Computed values

| Compound | Symmetry | Case | Functional | Cell volume per atom [Å³/atom] | measured |
|---|---|---|---|---|---|
| Na3PS4 | I-43m | - | r2SCAN+D3(BJ) | 20.5 | Na3PS4 (P-421c): volume 21.44 Å³/atom (300 K, diffraction) |
| Bi3Te2Se | P3m1 | - | PBE+D3(BJ) | 32.0 | - |
| VFe2Be | Fm-3m | - | LDA | 9.7 | - |
| barium tantalum osmium oxide Ba2TaOsO6 | P4/mmm | - | MACE-MPA-0 (machine-learned potential) | 13.9 | - |
| tungsten molybdenum nitride WMo3N4 | P-3m1 | - | MACE-MPA-0 (machine-learned potential) | 9.9 | - |
| vanadium selenide V3Se4 | C2/m | -1% biaxial strain parallel to (001) | PET-OMat-S (machine-learned potential) | 17.7 | unstrained V3Se4 (C2/m): volume 18.24 Å³/atom (diffraction) |
| lutetium aluminum arsenide Lu2AlAs3 | P-6m2 | - | PBE | 22.3 | - |
| rock-salt ScN | Fm-3m | - | PBE | 11.5 | volume 11.46 Å³/atom (diffraction) |
| intermetallic Zn5Ga | P-6m2 | -3% [1-100] uniaxial strain | PET-MAD-S 1.6 (machine-learned potential) | 15.1 | - |
| cobalt platinum nickel silicide Co2PtNiSi4 | Pm | - | PBEsol | 12.5 | - |
| cadmium zinc oxide CdZn3O4 | R3m | -1.5% biaxial strain parallel to (0001) | MACE-MPA-0+D3(BJ) (machine-learned potential) | 12.9 | - |
| Bi7AsS4 | P3m1 | - | PBE+D3(BJ) | 27.3 | - |
| nickel palladium silicide NiPdSi2 | P21 | - | r2SCAN | 12.7 | - |
| niobium vanadium molybdenum oxide NbVMoO8 | Cm | - | PET-OMat-S (machine-learned potential) | 14.1 | - |
| hafnium zirconium oxide HfZrO4 | P-4m2 | - | SevenNet-l3i5+D3(BJ) (machine-learned potential) | 11.3 | - |
| zirconium sulfide ZrS2 | P21/c | +0.75% [001] uniaxial strain | PBEsol | 20.0 | - |
| silver copper sulfide AgCuS | Cmcm | -2.4% [100] uniaxial strain | PBEsol | 17.6 | unstrained AgCuS (Cmcm): volume 18.00 Å³/atom (diffraction) |
| beta-quartz SiO2 | - | at a pressure of 6 GPa | PBE | 13.6 | SiO2 (P6222) at ambient pressure: volume 13.23 Å³/atom (diffraction) |
| yttrium scandium niobium oxide YScNb2O8 | P2 | +1.5% biaxial strain parallel to (001) | MACE-MPA-0 (machine-learned potential) | 12.9 | - |
| Ba2TiO4 | I4/mmm | - | LDA | 14.5 | Ba2TiO4 (P21/c): volume 17.65 Å³/atom (diffraction) |
| rock salt CaSe | - | - | r2SCAN | 26.2 | - |
| BC2As | Pmm2 | -1% biaxial strain parallel to (100) | PET-MAD-S 1.6 (machine-learned potential) | 9.0 | - |
| tantalum vanadium nitride Ta2VN3 | P-6 | -0.8% [1-100] uniaxial strain | PET-OMAD-S (machine-learned potential) | 10.5 | - |
| Be2GaN2Cl | P-6m2 | - | MS2 | 10.0 | - |